Simulation summary

compound & space group & case & functional & remark & result & experiment \\
\hline
MnBiSe$_2$Br & Pnma, No. 62 & (001) slab, 12.7 Å thick & HSEsol & not the ground state; doubtful: it includes the strain energy of another functional's geometry & surface formation energy 0.34 J m⁻² & - \\
Pb$_8$S$_5$Se$_3$ & Pm, No. 6 & substitutional As impurity at the S site (AsS) (site 2 of 5), 1 out of 10 & r²SCAN+rVV10+SOC & doubtful: it includes the strain energy of another functional's geometry & substitutional energy 1.64 eV & - \\
In$_2$Ga$_2$S$_5$Se & C2, No. 5 & (100) slab, 9.3 Å thick & PET-OMat-S (machine-learned potential) & doubtful: the cells may differ in a second way, such as a distortion that only some of them made, so their differences needn't come from the stated change & surface formation energy -0.12 J m⁻² & - \\
Ga$_2$Al$_3$P$_3$Sb$_2$ & Imm2, No. 44 & neutral Ga antisite on the P site (GaP) (next to 4 Al), 30-atom supercell, referenced to the pure elements & MACE-MPA-0 (machine-learned potential) & - & formation energy E$_f$ 2.08 eV & - \\
YZrZn$_4$ & F$\bar{4}$3m, No. 216 & neutral Y monovacancy (VY), 24-atom supercell & DFT (LDA) & - & D(E) averaged from about 0.4 eV below to about 0.4 eV above E$_F$ 0.793 states/eV per atom & - \\
YCu$_2$As$_2$ & P$\bar{3}$m1, No. 164 & - & DFT-HSE06 & - & D(E) averaged from about 0.4 eV below to about 0.4 eV above E$_F$ 0.353 states/eV per atom & - \\
Zn$_7$Ga$_3$ & P$\bar{1}$, No. 2 & neutral Zn antisite on the Ga site (ZnGa) (10-fold site), gallium-rich, 30 atoms/cell & DFT-PBEsol & - & formation energy E$_f$ -0.12 eV & - \\
Au$_8$Sb & I4/mmm, No. 139 & - & optB88-vdW & - & D(E) averaged from about 0.2 eV below to about 0.2 eV above E$_F$ 0.327 states/eV per atom & - \\
VCuGa$_2$ & P4/mmm, No. 123 & neutral interstitial C atom (C$_\text{i}$), 32-atom supercell & DFT (LDA) & - & D(E) averaged from about 0.4 eV below to about 0.4 eV above E$_F$ 0.532 states/eV per atom & - \\
LiMgRh$_8$Zn$_2$Ga$_4$ & I4/mmm, No. 139 & - & DFT-PBEsol & - & V/N 13.2 Å³ per atom & - \\
W$_2$S$_3$Te & Cm, No. 8 & - & r²SCAN+D3(BJ) & - & lattice parameter a 13.23 Å; cell parameter along the b axis 3.258 Å; cell parameter along the c axis 5.607 Å; density ρ 8.200 g/cc; mean nearest-neighbor separation 2.454 Å; lattice angle β of the conventional cell 97.52 deg & - \\
MgCdS$_2$ & Pmmn, No. 59 & (010) slab, 15.9 Å thick & DFT-HSE06 & - & ionization potential (IP) 5.83 eV & - \\
TiV$_4$W & F$\bar{4}$3m, No. 216 & substitutional Hf impurity at the vanadium site (Hf$_\text{V}$), 1 out of 16 & DFT-r2SCAN & - & D(E) averaged from about 0.4 eV below to about 0.4 eV above E$_F$ 1.234 states/eV per atom & - \\
LiO & Pnma, No. 62 & (001) slab, 15.4 Å thick & r²SCAN+rVV10 & - & calculated bandgap 2.09 eV & bulk LiO (P63/mmc): optical gap 3.0 eV (powder, 295 K, UV/Vis diffuse reflectance) \\
Ga$_4$Al$_2$AsSb$_5$ & C2, No. 5 & - & DFT-PBEsol & - & hole effective mass (harmonic mean over directions) 0.078 m0; modulus of rigidity (Hill average) 31.99 GPa; isotropic Young's modulus in the Voigt–Reuss–Hill (VRH) scheme 80.38 GPa; isotropic Poisson ratio (VRH) 0.256; H$_V$ (empirical estimate) 4.830 GPa & - \\
Mg$_3$NiIn$_3$Ge$_2$ & P$\bar{6}$2m, No. 189 & (10$\bar{1}$0) slab, 18.8 Å thick & DFT-PBEsol & - & surface formation energy 0.67 J m⁻² & - \\
ScPt$_2$Si$_2$ & P4/nmm, No. 129 & (100) slab, 11.6 Å thick & MS0 & - & vacuum work function 4.45 eV & - \\
LaPt$_2$AlSi & P4/nmm, No. 129 & neutral Al antisite on the Pt site (AlPt) (5-fold site), 40-atom supercell & rVV10 & - & D(E) averaged from about 0.4 eV below to about 0.4 eV above E$_F$ 0.621 states/eV per atom & - \\
Rh$_2$Pt$_4$In$_7$Sn & Pm, No. 6 & - & PET-OMat-S (machine-learned potential) & - & K$_0$ 98 GPa & - \\
MoRu$_6$ & C2/m, No. 12 & - & DFT-r2SCAN & - & V/N 13.8 Å³ per atom & - \\
Bi$_5$SbS$_3$Te$_6$ & Cm, No. 8 & two-dimensional structure, 2-layer slab & HISS+SOC & doubtful & ionization potential (IP) 5.10 eV & - \\
KTeOF$_3$ & P2$_1$, No. 4 & substitutional Sb impurity at the Te site (SbTe), 1 out of 4 & rev-vdW-DF2 & - & total spin magnetic moment of the cell 1.002 μ_B; maximum local spin moment 0.269 μ_B & - \\
NbW$_2$S$_3$Te$_2$Se & Cm, No. 8 & - & MACE-MPA-0 (machine-learned potential) & doubtful: it includes the strain energy of another functional's geometry & ΔH$_f$ -0.57 eV atom⁻¹ & - \\
Mg$_3$Sc$_2$SiO$_8$ & Cm, No. 8 & neutral Mg monovacancy (VMg) (site 2 of 3), 28-atom supercell & DFT-PBEsol & - & total spin magnetic moment of the cell 2 μ_B; maximum local spin moment 0.540 μ_B & - \\